DFT results

[r2SCAN] Ru2Ni3Cu2 (R-3m), (11-20) surface, 3.9 Å film: magnetic moment per atom = 0.49 μ_B/atom
[HLE16] CoSb2O6 (P-31m), (10-11) surface, 9.4 Å film (remark: not the ground state): magnetic moment per atom = 0.33 μ_B/atom
[BEEF-vdW] Ni5Ge (Cmme), (110) surface, 8.1 Å film: magnetic moment per atom = 0.21 μ_B/atom
[r²SCAN+rVV10] CoO₈Cl₂ (R3̄, #148), 2D form, 1-layer: magnetic moment per atom = 0.27 μ_B/atom
[r2SCAN] MnPdAl₂ (P4/mmm, #123), (110) surface plane, 8.0 Å thick layer: magnetic moment per atom = 0.75 μ_B/atom
[PBEsol] FeNi₃ (Fmmm, #69): magnetic moment per atom = 1.16 μ_B/atom; vs experiment: FeNi3 (Pm-3m): saturation moment per atom = 1.183 μB (magnetic induction)
[r2SCAN] Fe2CoNi3 (P-3m1), (11-20) surface, 6.2 Å film: magnetic moment per atom = 1.69 μ_B/atom
[HSE06] YTiF6 (Fm-3m), (001) surface, 4.1 Å film: magnetic moment per atom = 0.12 μ_B/atom
[HSE06] K2MnH6 (Fm-3m), (110) surface, 11.4 Å film: magnetic moment per atom = 0.33 μ_B/atom
[r2SCAN] Fe7Co (Fmmm) (remark: doubtful: it relaxed to a cell whose proportions differ from the given one's by over 8%): magnetic moment per atom = 2.62 μ_B/atom
[r2SCAN] TiVIn (I4mm, #107): magnetic moment per atom = 0.60 μ_B/atom
[r2SCAN] Fe₄NiAl₅ (P4/mmm, #123) (remark: doubtful: it relaxed to a cell whose proportions differ from the given one's by over 8%): magnetic moment per atom = 0.72 μ_B/atom